orthorhombic In2GaP3 [Cmc21] by PET-OMat-S+D3(BJ) (machine-learned potential) -> shear modulus (Hill average) 37.42 GPa, Young's modulus (Hill average) 95.22 GPa
monoclinic Li6SiCrO8 [Pm] by PET-OMAD-S (machine-learned potential) -> shear modulus (Hill average) 36.81 GPa, Young's modulus (Hill average) 92.40 GPa, Poisson's ratio (Hill average) 0.255, longitudinal speed of sound in a polycrystal 6.646 km/s, transverse speed of sound in a polycrystal 3.811 km/s, elastic Debye temperature 580.7 K
Cu by SevenNet-0 (machine-learned potential) -> shear modulus (Hill average) 37.86 GPa, Young's modulus (Hill average) 104.4 GPa, elastic constant C11 175.8 GPa, elastic constant C12 126.6 GPa, elastic constant C44 50.51 GPa, Poisson's ratio (Hill average) 0.378 [lab value: shear modulus 46 GPa (298 K, annealed), Young's modulus 120 GPa (293 K, soft), C11 171 GPa (single crystal, 298 K), C12 121.4 GPa (single crystal, 300 K), C44 75.7 GPa (single crystal, 298 K), Poisson's ratio 0.343 (A1 (fcc))]
tetragonal Pb2SnTiO6 [P4/mmm] by SevenNet-l3i5 (machine-learned potential) -> shear modulus (Hill average) 78.85 GPa, Young's modulus (Hill average) 201.9 GPa, elastic constant C11 261.6 GPa, elastic constant C12 93.13 GPa, elastic constant C13 98.62 GPa, elastic constant C33 274.6 GPa
tetragonal Cs2SnBr4Cl2 [I4/mmm] by MACE-MPA-0 (machine-learned potential) -> shear modulus (Hill average) 5.94 GPa, Young's modulus (Hill average) 14.59 GPa, elastic constant C11 16.71 GPa, elastic constant C12 6.28 GPa, elastic constant C13 4.98 GPa, elastic constant C33 14.85 GPa
rhombohedral BP [R3m] by DFT (LDA) -> shear modulus (Hill average) 50.26 GPa, Young's modulus (Hill average) 121.6 GPa, elastic constant C11 425.9 GPa, elastic constant C12 114.4 GPa, elastic constant C13 0.15 GPa [lab value: BP (F-43m): shear modulus 136 GPa, Young's modulus 362 GPa (polycrystal, nanoindentation)]
orthorhombic YScIn2N4 [Fmmm] by PET-OMat-S (machine-learned potential) -> shear modulus (Hill average) 90.89 GPa, Young's modulus (Hill average) 229.2 GPa, highest zone-centre vibration of the computed cell 574.9 cm⁻¹, energy relative to the Pmm2 order with 46% unlike pairs 9.177 meV/atom, Poisson's ratio (Hill average) 0.261, longitudinal speed of sound in a polycrystal 6.508 km/s
cubic PbSe [Fm-3m], lattice parameters set to PbS values by DFT-PBEsol -> shear modulus (Hill average) 36.02 GPa, Young's modulus (Hill average) 94.24 GPa, elastic constant C11 212.2 GPa, elastic constant C12 16.83 GPa, elastic constant C44 15.65 GPa, Poisson's ratio (Hill average) 0.308 [lab value: unstrained PbSe (Fm-3m): shear modulus 25.3 GPa (300 K, from measured sound speeds, ultrasonic pulse-echo), Young's modulus 65.2 GPa (300 K, ultrasonic pulse-echo), C12 19 GPa (300 K), C44 15.9 GPa (300 K), Poisson's ratio 0.28; unstrained PbSe (rock salt, Fm-3m): C11 123.7 GPa (298 K)]
tetragonal RuPdAl2 [P4/mmm] by SevenNet-0 (machine-learned potential) -> shear modulus (Hill average) 49.49 GPa, Young's modulus (Hill average) 135.6 GPa, elastic constant C11 255.2 GPa, elastic constant C12 172.5 GPa, elastic constant C13 142.7 GPa, elastic constant C33 182.6 GPa
rhombohedral Ge4S4SeTe3 [R3m] by PET-MAD-S 1.6 (machine-learned potential) -> shear modulus (Hill average) 12.28 GPa, Young's modulus (Hill average) 32.83 GPa, elastic constant C11 62.61 GPa, elastic constant C12 43.80 GPa, elastic constant C13 18.47 GPa, elastic constant C33 38.22 GPa
orthorhombic HfSiO4 [Cmmm] by DFT-PBEsol -> shear modulus (Hill average) 138.0 GPa, Young's modulus (Hill average) 351.7 GPa, Poisson's ratio (Hill average) 0.274, longitudinal speed of sound in a polycrystal 7.731 km/s, transverse speed of sound in a polycrystal 4.315 km/s [lab value: HfSiO4 (I41/amd): Young's modulus 297 GPa (powder, nanoindentation)]
cubic BaCaNb2O6 [Fm-3m], lattice parameters set to BaSrNb2O6 values by MACE-MPA-0 (machine-learned potential) -> shear modulus (Hill average) 64.59 GPa, Young's modulus (Hill average) 170.3 GPa, elastic constant C11 299.7 GPa, elastic constant C12 83.97 GPa, elastic constant C44 45.22 GPa, Poisson's ratio (Hill average) 0.318
tetragonal CdHg4S5 [I-4m2] by DFT-PBE -> shear modulus (Hill average) 15.92 GPa, Young's modulus (Hill average) 43.25 GPa, elastic constant C11 78.37 GPa, elastic constant C12 29.73 GPa, elastic constant C13 45.18 GPa, elastic constant C33 61.71 GPa
orthorhombic Mn2FeCo3Ni6 [Pmm2] by MACE-MPA-0 (machine-learned potential) -> shear modulus (Hill average) 96.69 GPa, Young's modulus (Hill average) 246.6 GPa, Poisson's ratio (Hill average) 0.275, longitudinal speed of sound in a polycrystal 6.064 km/s, transverse speed of sound in a polycrystal 3.378 km/s, elastic Debye temperature 498.4 K
monoclinic KCrP2O7 [C2] by PET-OMat-S (machine-learned potential) -> shear modulus (Hill average) 19.99 GPa, Young's modulus (Hill average) 51.43 GPa, Poisson's ratio (Hill average) 0.286, longitudinal speed of sound in a polycrystal 5.159 km/s, transverse speed of sound in a polycrystal 2.822 km/s, elastic Debye temperature 372.3 K
rhombohedral CaCu2ZrSn2 [R3m] by SevenNet-l3i5 (machine-learned potential) -> shear modulus (Hill average) 29.58 GPa, Young's modulus (Hill average) 77.32 GPa, elastic constant C11 108.9 GPa, elastic constant C12 51.58 GPa, elastic constant C13 48.72 GPa, elastic constant C33 88.86 GPa
Ge [P43212] by GFN1-xTB (tight binding) -> shear modulus (Hill average) 38.20 GPa, Young's modulus (Hill average) 94.24 GPa, energy relative to the lonsdaleite structure 144.0 meV/atom, Poisson's ratio (Hill average) 0.234, Vickers hardness (empirical estimate) 5.768 GPa [lab value: Ge (Fd-3m): shear modulus 56.4 GPa (treated as isotropic solid), Young's modulus 131.7 GPa (298 K), Poisson's ratio 0.27 (298 K); Ge (diamond, Fd-3m): Knoop hardness 780 kgf/mm² (300 K)]
Cu3Au-type MnZn3, lattice parameters set to TiZn3 values by SevenNet-l3i5 (machine-learned potential) -> shear modulus (Hill average) 16.57 GPa, Young's modulus (Hill average) 45.28 GPa, elastic constant C11 68.84 GPa, elastic constant C12 50.08 GPa, elastic constant C44 24.26 GPa, Poisson's ratio (Hill average) 0.366
cubic SrZrO3 by rev-vdW-DF2 -> shear modulus (Hill average) 94.92 GPa, Young's modulus (Hill average) 237.5 GPa, elastic constant C11 330.6 GPa, elastic constant C12 73.23 GPa, elastic constant C44 77.30 GPa [lab value: SrZrO3 (perovskite, Pnma): Young's modulus 170 GPa]
tetragonal ZnSe [P42/mnm] by PET-OMat-S (machine-learned potential) -> shear modulus (Hill average) 19.42 GPa, Young's modulus (Hill average) 51.76 GPa, elastic constant C11 67.80 GPa, elastic constant C12 42.38 GPa, elastic constant C13 36.52 GPa, elastic constant C33 103.0 GPa [lab value: ZnSe (F-43m): shear modulus 29.1 GPa, Young's modulus 67.2 GPa (polycrystal, 298 K, chemical vapour deposited)]
hexagonal Ta2Nb3N5 [P-6m2] by SevenNet-l3i5 (machine-learned potential) -> shear modulus (Hill average) 188.7 GPa, Young's modulus (Hill average) 477.0 GPa, elastic constant C11 556.1 GPa, elastic constant C12 248.8 GPa, elastic constant C13 152.5 GPa, elastic constant C33 828.5 GPa
rhombohedral Mg2PBr [R3m] by DFT (LDA) -> shear modulus (Hill average) 10.68 GPa, Young's modulus (Hill average) 28.96 GPa, elastic constant C11 68.78 GPa, elastic constant C12 40.47 GPa, elastic constant C13 16.80 GPa
PbTiO2Te [P4/mmm] by SevenNet-l3i5 (machine-learned potential) -> shear modulus (Hill average) 30.53 GPa, Young's modulus (Hill average) 82.74 GPa, elastic constant C11 220.8 GPa, elastic constant C12 148.1 GPa, elastic constant C13 26.26 GPa, elastic constant C33 116.4 GPa
TaNbP2 [Pmm2] by PET-OMAD-S (machine-learned potential) -> shear modulus (Hill average) 106.2 GPa, Young's modulus (Hill average) 267.6 GPa, Poisson's ratio (Hill average) 0.260, longitudinal speed of sound in a polycrystal 6.031 km/s, transverse speed of sound in a polycrystal 3.434 km/s, elastic Debye temperature 455.9 K